| compound | symmetry | system | functional | remark | result | experiment |
|---|---|---|---|---|---|---|
| RuO4 | I-42m | at 3 GPa | vdW-DF-C09 | - | mean atomic volume 13 Å³ per atom | - |
| FeSi2 | Fm-3m | - | DFT (LDA) | - | lowest zone-centre optic mode frequency (negative when imaginary) 313.9 1/cm | - |
| AgCu2InSe4 | I-42m | on the lattice of AgCd2InSe4 | PET-MAD-S 1.6 (machine-learned potential) | without LO-TO splitting | maximum zone-center phonon frequency (no LO-TO splitting) 163 1/cm | - |
| NbIr7 intermetallic | Fm-3m, No. 225 | - | DFT (r2SCAN) | - | ρ 20.57 g/cm3; mean distance to the closest neighbouring atom 2.738 angstrom; a 7.745 angstrom; mean bond length between the Nb site and its 12 nearest neighbours 2.738 angstrom | - |
| A15 V3Pt | Pm-3n | -0.75% uniaxial strain along [110] | hybrid DFT (HSE06) | - | mean atomic volume 13 Å³ per atom | unstrained V3Pt (Pm-3n): volume 13.89 Å³/atom (diffraction) |
| BeO | P42/mnm | +2% biaxial strain in the (110) plane | DFT (r2SCAN) | - | mean atomic volume 7 Å³ per atom | unstrained BeO (P42/mnm): volume 6.97 Å³/atom (diffraction) |
| potassium sodium nitride (KNa2N9) | C2/m, No. 12 | - | PET-OMat-S (machine-learned potential) | - | VRH shear modulus G 8.45 GPa; modulus of elasticity (Hill average) 22.42 GPa; max. Γ phonon freq. (computed cell) 2206 1/cm; mixing energy relative to KN3 and NaN3 in the R-3m structure 3.092 meV/atom; VRH Poisson's ratio 0.327; vL (polycrystal) 4.366 km s⁻¹ | - |
| AgMnInTe3 | P1 | +1.5% biaxial strain in the (100) plane | PET-OMat-S (machine-learned potential) | - | mean atomic volume 34 Å³ per atom | - |